Computed values

Ba-Hg-Tl compound BaHg2Tl2 [I4/mmm] / DFT-r2SCAN / highest vibration at Γ, without the longitudinal shift: 108 cm⁻¹ / lowest optical vibration: 18 cm⁻¹ / frequency of Ba in step with its own copies: 54 cm⁻¹
Nb2Ga2C (niobium gallium carbide) [R-3m] / DFT-r2SCAN / magnetic moment: 0.0 μB per atom
ErRu3C (erbium ruthenium carbide) [Pm-3m] / isotropic Eliashberg theory in r²SCAN / superconducting temperature by isotropic Eliashberg theory: 0.0 K
IrPt2B3 (iridium platinum boride) [P63/mmc] / DFT-r2SCAN / volume: 11 Å³ per atom
double perovskite Ba2YSbO6 / r²SCAN, of the electrons alone, at long wavelengths / birefringence: 0.000 / refractive index: 1.990
RhSbTe [Pca21] / DFT-r2SCAN / electronic permittivity: 22.77 / lowest optical vibration at Γ: 92 cm⁻¹ / highest vibration at Γ, with the longitudinal shift: 238 cm⁻¹
zincblende zinc sulfide, temperature: 300, bands: hse06, carriers: holes, doping: 19 / phonons at Γ and the response to a field (r²SCAN) / static permittivity, as AMSET was given it: 8.5 / polar phonon's effective energy: 42 meV
Li4CdP2 (lithium cadmium phosphide) [R3m] / r²SCAN+rVV10 / formation energy: -0.7 eV per atom
Nb4NiSi (niobium nickel silicide) [P4/mcc] / DFT-r2SCAN / magnetic moment: 0.0 μB per atom
InCl (indium(I) chloride) [Cmcm] / DFT-HSE06 / theoretical least direct gap: 1.57 eV
Ag2(NO3)Cl [Pnma] / DFT-r2SCAN / volume: 15 Å³ per atom; vs measured: volume = 15.18 Å³/atom (diffraction)
Mg2VN3 (magnesium vanadium nitride) [Cc] / DFT-r2SCAN / electronic permittivity: 6.21 / lowest optical vibration at Γ: 162 cm⁻¹ / highest vibration at Γ, with the longitudinal shift: 919 cm⁻¹ / mean frequency of the polar vibrations: 363 cm⁻¹
NaZnP (sodium zinc phosphide) [P63/mmc] / DFT-HSE06 / magnetic moment: 0.0 μB per atom
NaGeNbO5 [Cc] / r²SCAN+rVV10 / formation energy: -2.4 eV per atom
K2GeSi3O9 [P63/m] / DFT-HSE06 / theoretical least direct gap: 6.64 eV
CaTiO3 (calcium titanate) [R3c] / DFT-r2SCAN / hydrostatic piezoelectric coefficient: 28.2 pC/N / least principal strain coefficient in a field along the polar axis: -1.3 pC/N / largest piezoelectric shear coefficient: 74.9 pC/N / largest coupling of a shear thickness vibration: 36.2 %
Ti3Sn4Ge2F24 [P21/c] / rev-vdW-DF2 / magnetic moment: 0.0 μB per atom
HfCu2P2 (hafnium copper phosphide) [P-3m1] / r²SCAN, from the optical spectrum / plasma energy of the free electrons: 2.59 eV
Tl6TeS2 [P31m] / HSE06, on the structure from r²SCAN+rVV10, of the electrons alone, at long wavelengths / refractive index in HSE06: 3.544 / birefringence in HSE06: 0.086
Li2MgZrO4 (lithium magnesium zirconium oxide) [I-4m2] / DFT-r2SCAN / magnetic moment: 0.0 μB per atom
Li-Cu-Al compound LiCu4Al [F-43m] / DFT-r2SCAN / magnetic moment: 0.0 μB per atom
Y2BiI2 (yttrium bismuth iodide) [P-3m1] / r²SCAN+rVV10 / volume: 35 Å³ per atom
Sc-Nb-Sn compound ScNbSn [P63/mmc] / DFT-r2SCAN / magnetic moment: 0.0 μB per atom
Bi2O2Se (bismuth oxyselenide) [I4/mmm] / DFT-HSE06 / volume: 18 Å³ per atom; vs measured: volume = 18.49 Å³/atom (diffraction)
SrLa3Te2 (strontium lanthanum telluride) [I4mm] / isotropic Eliashberg theory in PBEsol / superconducting temperature by isotropic Eliashberg theory: 1.2 K
Pa-Os-Ga compound PaOsGa2 [Cmcm] / the learned potential PET-MAD, at its own relaxed structure and not DFT's / volume in a learned potential, at its own relaxed structure: 18.17 Å³ per atom / formation energy in a learned potential, at its own relaxed structures: -0.530 eV per atom / energy above rivals in a learned potential, at its own relaxed structures: 56 meV per atom
Li2BeCl4 (lithium beryllium chloride) [I-42m] / DFT-r2SCAN / density: 1.80 g/cm³ / energy above competing phases: 6 meV/atom / cohesive energy: 3.63 eV/atom
Ti2SiC MAX phase / DFT-r2SCAN / resistivity at 300 K of a square wire 8 nm wide in r2SCAN: 26.8 μΩ cm
LiPd2Al [Fm-3m] / DFT-r2SCAN / resistivity at 300 K of a square wire 8 nm wide in r2SCAN: 17.2 μΩ cm
ThPtSi [P63/mmc] / DFT-r2SCAN / magnetic moment: 0.0 μB per atom
Ta3Te2 (tantalum telluride) [P4/nmm] / r²SCAN+rVV10 / volume: 22 Å³ per atom
MgPd2Be [P4/mmm] / DFT-r2SCAN / formation energy: -0.6 eV per atom